With PBE+D3(BJ), we obtain for HfSSe (P2/m) a volume of 22.9 Å³/atom.

With GGA-PBEsol, we obtain for the (100) surface plane of costibite (cobalt antimony sulfide) (3.6 Å thin film) an ionization potential of 4.82 eV.

Calculations on α-Sr2VO4 (I4/mmm) with GGA-PBE yield a lattice constant a of 3.827 Å, a lattice constant c of 12.75 Å, a density of 5.161 g/cm³, a mean distance to the nearest neighbour of 2.110 Å and a shortest distance between two atoms of 1.913 Å. Experiment gives it a = 3.839, c = 12.548 Å (powder, 305 K, synchrotron XRD).

With HSE, we obtain for Hg2SeS (P-4m2) (remark: doubtful: it includes the strain energy of another functional's geometry) an energy of mixing from HgSe and HgS in the F-43m structure of 9.838 meV/atom.

With GGA-PBE, we obtain for the (001) surface plane of bcc niobium metal (4.9 Å thin film) (remark: doubtful: it includes the strain energy of another functional's geometry) a surface energy of 2.26 J/m2. In the lab, Nb (Im-3m) shows a mean surface energy of 2.1 J/m² (high temperature, printed temperature unit doubtful).

Calculations on a neutral H vacancy in Sr2H2ClBr (P4mm) (24-atom cell, from the pure elements) with GGA-PBE (remark: doubtful: it includes the strain energy of another functional's geometry) yield a formation energy of 1.39 eV.

With r²SCAN, we obtain for Ti4Si3Ge (P2/m) a density of states within about 0.4 eV of the Fermi level of 0.531 states/eV per atom.

Calculations on CdTaVO6 (Cm) with GGA-PBEsol yield a formation energy of -2.33 eV/atom.

Calculations on β-TaNO (P21/c) with LAK (remark: doubtful: it includes the strain energy of another functional's geometry) yield a formation energy of -2.21 eV/atom.

With GGA-PBEsol, we obtain for a Ta atom occupying a Nb lattice site (next to 1 C and 5 N) in Nb3CN2 (I4/mmm) (Ta doping level: 3.7%) a lattice constant a of 3.111 Å, a lattice constant c of 13.25 Å, a mean distance from the doped site to its 6 nearest neighbours of 2.174 Å and a change in volume per atom of 0.054 %.

Calculations on BaPbTi2O6 (Imm2) with SevenNet-l3i5 (machine-learned potential) yield a formation energy of -2.70 eV/atom.

With PBEsol+D3, we obtain for an atomically thin sheet of HgSbSe2S an electron affinity of 4.76 eV.

Calculations on orthorhombic platinum monogermanide with GGA-PBEsol yield a lattice constant a of 5.741 Å, a lattice constant b of 3.696 Å, a lattice constant c of 6.099 Å, a density of 13.74 g/cm³, a mean distance to the nearest neighbour of 2.488 Å and a shortest distance between two atoms of 2.488 Å. As measured, PtGe (Pnma) has a = 5.732, b = 3.701, c = 6.088 Å (diffraction, on the paper's own axes).

With GGA-PBE, we obtain for the (110) surface plane of B2 CoGa (Pm-3m) (10.2 Å thin film) a surface energy of 1.40 J/m2.

With SevenNet-l3i5 (machine-learned potential), we obtain for MgInAlO4 (R3m) an elastic constant C44 of 64.12 GPa, a Poisson's ratio (Hill average) of 0.321, a longitudinal speed of sound in a polycrystal of 7.016 km/s, a transverse speed of sound in a polycrystal of 3.604 km/s and an elastic Debye temperature of 531.8 K.

Calculations on Pb substituting for Bi in demicheleite-(Br) (BiSBr) (Pnma) (12.5% Pb) with DFT-LDA (remark: doubtful) yield a net spin moment of the cell of 0.001 μB and a largest spin moment on one atom of 0.000 μB.

With GGA-PBE, we obtain for Ta3NbC3Si (Immm) a density of states within about 0.4 eV of the Fermi level of 0.446 states/eV per atom.

With GGA-PBEsol, we obtain for W2GeSi3 (Amm2) (remark: doubtful) a density of states within about 0.2 eV of the Fermi level of 0.121 states/eV per atom.

With GGA-PBE, we obtain for the (10-10) surface of TaCr2 (P63/mmc) (12.6 Å film) (remark: doubtful) a density of states within about 0.2 eV of the Fermi level of 1.157 states/eV per atom.

Calculations on a La atom occupying a Zr lattice site in BaSrHfZrO6 (P4/mmm) (1 out of 4) with WC (remark: doubtful: the moment doesn't fit the electron count, so bands are partly filled on this k-mesh) yield a theoretical widest gap near the Fermi level of 3.313 eV and a theoretical gap between filled and empty levels of 0.000 eV.

Calculations on a sheet of 3R-MoS2 (R3m) (5 layers) with DFT-LDA (remark: doubtful) yield an electron affinity of 4.82 eV. In experiments on MoS2 (P63/mmc), the electron affinity is 4 eV.

Calculations on the (110) surface plane of zinc-blende hafnium monocarbide (7.1 Å thin film) with GGA-PBE yield a theoretical smallest direct gap of 0.380 eV.

With HSE06@PBE, we obtain for a neutral Sn vacancy defect in CdSnF6 (R-3) (32-atom supercell at +1.2% (0001) epitaxial strain) (remark: doubtful) a theoretical widest gap near the Fermi level of 3.494 eV and a net spin moment of the cell of 4 μB.

With GGA-PBE, we obtain for the (111) surface plane of bcc iron (Im-3m) (10.5 Å thin film) a work function of 4.03 eV. In experiments on it, the work function is 4.3 eV (single crystal, (111) face).

With PET-MAD-S 1.6 (machine-learned potential), we obtain for the (001) surface of ReSTe (F-43m) (5.0 Å film) a surface energy of 0.64 J/m2.

Calculations on In5GaSe5S (Cm) with PET-OMat-S+D3(BJ) (machine-learned potential) yield a lowest optical phonon at the zone centre (negative if imaginary) of 41.28 cm⁻¹.

Calculations on the (001) surface plane of LaNiSi2 (Cmcm) (6.2 Å thin film) with GGA-PBE yield a density of states within about 0.2 eV of the Fermi level of 0.757 states/eV per atom.

Calculations on CdZnS2 (P3m1) with HSE06@PBE yield a theoretical band gap of 2.39 eV.

Calculations on FeNi5Ga2N2 (I4/mmm) with GGA-PBE yield a density of 7.892 g/cm³, a mean distance to the nearest neighbour of 2.048 Å, a lattice constant a of 5.376 Å, a lattice constant c of 7.524 Å, a mean distance from Fe to its 2 nearest neighbours of 1.881 Å and a mean distance from Ni to its 2 nearest neighbours of 1.897 Å.

Calculations on CoAuSb4 (P2/m) with SevenNet-0 (machine-learned potential) yield a formation energy of -0.17 eV/atom.

Calculations on the (110) surface plane of TiWRu2 (P4/mmm) (6.3 Å thin film) with r²SCAN (remark: doubtful: it includes the strain energy of another functional's geometry) yield a surface energy of 2.61 J/m2.

With GGA-PBEsol, we obtain for the (100) surface plane of Si5C (Imm2) (5.3 Å thin film) a mean distance to the nearest neighbour of 2.026 Å, a distance between the film's outermost nuclei of 4.267 Å and a shortest distance between two atoms of 1.803 Å.